First-principles data

compound	symmetry	theory	remark	result	lab value
ZnK2S2	No. 72	DFT-HSE06	-	theoretical E_g (direct) 3.91 eV	optical gap 3.9 eV (powder, diffuse reflectance)
PtCs2Sb2	No. 63	HSEsol	-	theoretical band gap 1.24 eV	-
FeNaO2	No. 5	r2SCAN+U	-	net magnetic moment μ 0.00 Bohr magnetons per atom	FeNaO2 (R-3m): saturation moment per atom 1.25 μB (in a saturating field, pulsed-field magnetization to 25 T)
Mn6Na5Sb4As2	No. 8	DFT-r2SCAN	-	cell volume per atom 24.2 Å3/atom	-
TaCaBaKO5	No. 129	DFT-PBE	-	cell volume per atom 16.3 Å3/atom	-
CuScSi	No. 62	DFT-PBE	-	G-modulus 63 GPa; E 159 GPa	-
CsCl-type CsBr	Pm-3m	G₀W₀@r2SCAN, before the exciton	-	theoretical QP gap E_g (G₀W₀, no e–h interaction) 7.39 eV	-
α-SnS	No. 62	DFT-HSE06	-	theoretical E_g (direct) 1.70 eV	smallest direct gap 1.3 eV (orthorhombic)
CrHS2	No. 160	DFT-PBE	-	volumetric mass density 2.99 g cm⁻³; cohesive energy E_c 3.61 eV/atom	-
ThOsBr	P-3m1	r2SCAN+rVV10	the magnetic order is undecided	maximum on-site magnetic moment 0.15 μ_B; μ_0M_s 0.02 T; absolute DOS spin polarization at E_F 32 %; magnetic energy difference ΔE = E_other − E_FM (lowest-energy other order) 3 meV per magnetic atom	-
Mn3Ge2O9H4	No. 157	r2SCAN+rVV10	-	cell volume per atom 11.1 Å3/atom	-
LaLiS2	No. 19	DFT-r2SCAN	-	cell volume per atom 24.4 Å3/atom	-